Ga7P6Sb (R3m) / HSE06 / calculated VBM–CBM gap: 0.63 eV
monoclinic CdZn3S3Se (Cm), same cell size and shape as MgZn3S3Se / PBEsol / Θ_D (elastic): 280.6 K
SrTiSb2O8 (C2/c) / PBEsol (remark: doubtful) / harmonic mean of the directional hole effective masses: 4.726 mₑ
trigonal BaSi2, +1.6% [11-20] uniaxial strain / vdW-DF-C09 / mean atomic volume: 25.3 Å3/atom [observed: unstrained BaSi2 (P-3m1): volume 25.20 Å³/atom (diffraction)]
monoclinic Ta4Rh4As3P (Pm) / HSE06 / calculated VBM–CBM gap: 0.00 eV
trigonal Ta2MoSe4Te2 (P3m1) / optB88-vdW / DOS near E_F (about ±0.2 eV): 0.724 states/eV per atom
CaAg2Se4 (I41/a), at 1 GPa / PET-MAD-S 1.6 (machine-learned potential) (remark: doubtful: it relaxed to a cell whose proportions differ from the given one's by over 8%) / mean atomic volume: 24.8 Å3/atom
orthorhombic Ti2Pt3 (Cmcm) / EAM (force field) (remark: without LO-TO splitting) / top zone-centre optical mode: 273 cm⁻¹